Simulation summary

Compound & Symmetry & Case & Method & Remark & VBM depth below vacuum [eV] & observed \\
\hline
r-boron nitride & - & 2D form, 1 layer thick & optB86b-vdW & - & 5.94 & - \\
CdI2-type MgI2 & P-3m1 & sheet, 3 layers & r2SCAN+D3(BJ) & - & 6.70 & - \\
SSe$_{7}$W$_{4}$ & - & 2D form & PBEsol & doubtful & 5.12 & - \\
2H-tungsten disulfide & P6$_{3}$/mmc & 2D form, 2L & LDA & - & 5.58 & WS2 (R3m): ionisation energy = 5.74 eV (film, 1 layer) \\
CdI2-type hafnium disulfide & - & 2D form, 4L & r2SCAN+rVV10 & - & 6.67 & - \\
HfS$_{2}$Se$_{2}$Zr & Cm & 2D form, 2L & PBE+D3(BJ) & - & 5.69 & - \\
Hf$_{3}$Se$_{8}$Zr & P2/m & 2D form, 1 layer thick & PBE+D3(BJ) & - & 5.48 & - \\
(100) polar orthorhombic hafnium oxide surface & Pca2$_{1}$ & 10.5 Å thick layer & PBE & - & 7.02 & - \\
InGaSe2 & P3m1 & sheet, 1 layer & vdW-DF-C09 & doubtful & 5.91 & - \\
Ga$_{2}$SSe & - & neutral sulfur on the selenium site (S$_{\mathrm{Se}}$) in a sheet, simulation box of 32 atoms & PBE & - & 6.05 & - \\
GeSb2Se2Te2 & R3m & sheet, 1 layer & PBEsol & doubtful & 4.28 & - \\
(001) AsBeLi surface & P4/nmm & 12.1 Å thick layer & PBE0@PBE & - & 3.84 & - \\
(100) AgBrCl$_{3}$Li$_{3}$ surface & I4mm & 12.9 Å thick layer & revPBE & - & 5.66 & - \\
aluminum antimonide (AlSb) & - & (110) face, 6.6 Å thick layer & HSE06@PBE & - & 5.25 & ionisation energy = 5.15 eV (single crystal, (110) face, photoelectric threshold) \\
AsBrSb$_{4}$Te$_{4}$ & Cm & 2D form, 2L & HSE06 & doubtful & 5.49 & - \\
Si3N4 & - & (0001) film, about 7 Å thick, with As for the outermost N & PBEsol & - & 5.35 & - \\
(100) GeO$_{4}$Si surface & P$\bar{4}$2$_{1}$m & 6.5 Å thick layer & LDA & - & 8.87 & - \\
CdCoBr4 & - & sheet & PBE & - & 6.21 & - \\
AlGaN$_{2}$ & - & (11$\bar{2}$0) surface slab, slab thickness of about 8 Å & LDA & - & 6.04 & - \\
Li2TaNbO6 & R-3 & (11-20) surface, 7.8 Å film & revPBE & - & 6.62 & - \\
calcium fluoride (CaF$_{2}$) & Pnma & (010) face, 5.3 Å thick layer & HSE06@PBE & - & 10.26 & CaF2 (Fm-3m): ionisation energy = 11.96 eV (printed as work function, counted from valence band top) \\
aluminum nitride (AlN) & P$\bar{6}$m2 & 2D form, 4L & HSE06@PBE & doubtful & 6.43 & AlN (P63mc): ionisation energy = 9.5 eV (air-exposed epitaxial film, unchanged after sputter and anneal, synchrotron ARUPS) \\
Ga3AlN4 & P3m1 & (11-20) surface, 8.0 Å film & PBE & - & 5.73 & - \\
(010) AlGa$_{2}$P$_{3}$ surface & Imm2 & 11.7 Å thick layer & PBE0@PBE & - & 6.30 & - \\